Computed values

[r²SCAN+rVV10] W2SnSeS4Te (Cm): volume per atom = 22.1 Å3/atom
[optPBE-vdW] LaGaAl (P63/mmc): volume per atom = 24.9 Å3/atom
[DFT (r2SCAN)] Cu2ZrP2 (P-3m1), +3% uniaxial strain along [0001]: volume per atom = 15.6 Å3/atom
[MACE-MPA-0 (machine-learned potential)] Ag2Ga2SeSTe2 (C2), (001) biaxial strain, ε = +1%: volume per atom = 27.9 Å3/atom
[HSEsol+SOC] Mg2BeS3 (Cc): volume per atom = 19.2 Å3/atom
[hybrid DFT (HSE06)] Ag3Bi (Pmmn): volume per atom = 20.8 Å3/atom
[MACE-MPA-0 (machine-learned potential)] Zr3Cu2 (I4/mmm), at p = 4 GPa: volume per atom = 17.9 Å3/atom
[DFT (r2SCAN)] bcc Ta: volume per atom = 18.0 Å3/atom; vs expt.: volume 18.01 Å³/atom (diffraction)
[HISS] Sn2TaSe4Te2 (C2/m): volume per atom = 29.5 Å3/atom
[vdW-DF-cx] CaZnGe (P4/nmm): volume per atom = 20.7 Å3/atom
[DFT (r2SCAN)] TlO3Cl (R3m): volume per atom = 17.1 Å3/atom
[DFT (r2SCAN)] CaTl2SnSe4 (I-42m): volume per atom = 29.5 Å3/atom
[PET-MAD-S 1.6 (machine-learned potential)] Rb2LaBiSe4 (P2/m): volume per atom = 33.3 Å3/atom
[r²SCAN+D3(BJ)-ATM] ordered Si0.5Ge0.5O2 (Pnc2): volume per atom = 8.3 Å3/atom
[SCAN+rVV10] ZnS2 (Pa-3): volume per atom = 17.3 Å3/atom
[DFT (r2SCAN)] MgTiRhTl (F-43m): volume per atom = 17.0 Å3/atom
[PBEsol+D3] ordered InP0.75As0.25 (P3m1): volume per atom = 26.0 Å3/atom
[HSEsol] SrPdF6 (Fm-3m), (001) biaxial strain, ε = +2%: volume per atom = 20.0 Å3/atom
[DFT (PBEsol)] RuAl2 (I4/mmm), +0.75% uniaxial strain along [001]: volume per atom = 13.7 Å3/atom
[SevenNet-0 (machine-learned potential)] Pb2CdSeS2 (C2/c): volume per atom = 26.0 Å3/atom
[SevenNet-0 (machine-learned potential)] CsLiMnTe2 (I-4m2), (001) biaxial strain, ε = +0.8% (remark: not the ground state): volume per atom = 34.3 Å3/atom
[GAM] CuF3 (P6322), (10-10) biaxial strain, ε = -3%: volume per atom = 11.2 Å3/atom
[CAM-B3LYP] Ca3SiO (Imma): volume per atom = 20.8 Å3/atom; vs expt.: Ca3SiO (Pnma): volume 20.98 Å³/atom (diffraction)
[rSCAN] YCu3P (P4mm): volume per atom = 15.2 Å3/atom